Calculated properties

Ge₅Sn₃ (Pmm2); DFT (LDA); enthalpy of formation: 0.05 eV atom⁻¹
MoFeGa₂Ge₂ (P4̄m2); DFT (LDA); enthalpy of formation: -0.08 eV atom⁻¹
InAlPI (P4mm); MACE-MPA-0 (machine-learned potential) (remark: doubtful: it includes the strain energy of another functional's geometry); enthalpy of formation: -0.05 eV atom⁻¹
Pd₅Ga₃ (Pbam); PW91 (remark: doubtful: it includes the strain energy of another functional's geometry); enthalpy of formation: -0.60 eV atom⁻¹
BiSbSe₃ (C2); PET-OMAD-S (machine-learned potential); enthalpy of formation: -0.23 eV atom⁻¹
beta-MoSi2 (P6222); DFT (PBEsol); enthalpy of formation: -0.58 eV atom⁻¹; vs experiment: MoSi2 (I4/mmm): formation enthalpy = -132 kJ/mol (298 K, Knudsen effusion)
SnCd₃Se₂Te₂ (Pm); DFT (PBEsol) (remark: doubtful: it includes the strain energy of another functional's geometry); enthalpy of formation: -0.32 eV atom⁻¹
Hf2GeSiS2 (P-4m2); PET-OMat-S (machine-learned potential); enthalpy of formation: -1.09 eV atom⁻¹
PdAuGe₂ (Pmn2₁); DFT (PBE); enthalpy of formation: -0.18 eV atom⁻¹
CaGa₂Se₄ (I4̄); DFT (PBE); enthalpy of formation: -0.97 eV atom⁻¹
GaAlP₂ (P3m1), P3m1 order with 12% unlike pairs; DFT (r2SCAN); enthalpy of formation: -0.62 eV atom⁻¹
TiTaNb₂Rh₄ (Amm2); DFT (r2SCAN) (remark: doubtful: it includes the strain energy of another functional's geometry); enthalpy of formation: -0.57 eV atom⁻¹
Ca₂ZnGe (Fmmm); SevenNet-l3i5 (machine-learned potential); enthalpy of formation: -0.45 eV atom⁻¹
HfSiC₂ (P4̄m2); r2SCAN+rVV10; enthalpy of formation: -0.12 eV atom⁻¹
marcasite-type OsP₂; DFT (PBEsol); enthalpy of formation: -0.60 eV atom⁻¹; vs experiment: formation enthalpy = -33 kcal/mol, or -0.477 eV/atom (298 K)
Sb₂I₂F₁₁ (C2); DFT (LDA) (remark: doubtful: it includes the strain energy of another functional's geometry); enthalpy of formation: -2.18 eV atom⁻¹